Q: What does PBE give for Ti₂VTa₂C₅ (No. 166) (+3% (0001) biaxial strain)?
A: The strain along the (0001) plane normal is -1.884 %.

Task: estimate the PBE0@PBE result for Cd₃ZnSe₄ (No. 156).
Answer: theoretical electronic band gap 2.3 eV

Task: estimate the PBEsol result for Fe₂PtNi (No. 47).
Answer: theoretical electronic band gap 0.0 eV

Task: estimate the MACE-MPA-0 (machine-learned potential) result for PbTiO₃ (No. 38) (+1% (001) biaxial strain).
Answer: energy relative to the unstrained structure 2.330 meV atom⁻¹ and average in-plane stress (tensile positive) 2.808 GPa

Q: What does PBE give for MoRe₆Co (No. 187) (remark: doubtful: it includes the strain energy of another functional's geometry)?
A: The E_f is 0.1 eV/atom.

Task: estimate the PBEsol result for SrCaS₂ (No. 123).
Answer: C13 20.38 GPa, C33 130.3 GPa, C44 29.16 GPa, Poisson's ratio (Voigt–Reuss–Hill average) 0.230, longitudinal sound velocity vl (polycrystalline) 5.749 km/s and transverse elastic wave velocity in the polycrystal 3.406 km/s

Task: estimate the r2SCAN result for TaNbO5 (Pm) (at 3 GPa).
Answer: theoretical electronic band gap 2.3 eV

Q: What does LDA give for NbCu (No. 187)?
A: The atomic volume is 14 Å³ per atom.

Q: What does LDA give for Ti₂CN (No. 25) (+2.4% biaxial strain parallel to (100), zero out-of-plane strain)?
A: The DOS within ~0.2 eV of EF is 0.783 states/eV per atom and the Fermi velocity averaged over the Fermi surface is 2.127 10⁵ m/s.

Task: estimate the PBE result for M-YTaO₄.
Answer: atomic volume 13 Å³ per atom
As measured, YTaO4 (P2/c) has a volume of 12.25 Å³/atom (diffraction).

Q: What does WC give for CdBe₃SSe₃ (No. 160)?
A: The E_f is -0.7 eV/atom.

Q: What does TPSS give for face-centered cubic Ni?
A: The DOS within ~0.2 eV of EF is 1.520 states/eV per atom, the Fermi velocity averaged over the Fermi surface is 2.977 10⁵ m/s, the spin polarization around the Fermi energy is -78.04 % and the largest atomic spin magnetic moment is 0.604 Bohr magnetons.
In the lab, it shows an ordered moment of 0.6 μB (for Ni, reduced to saturation at 0 K).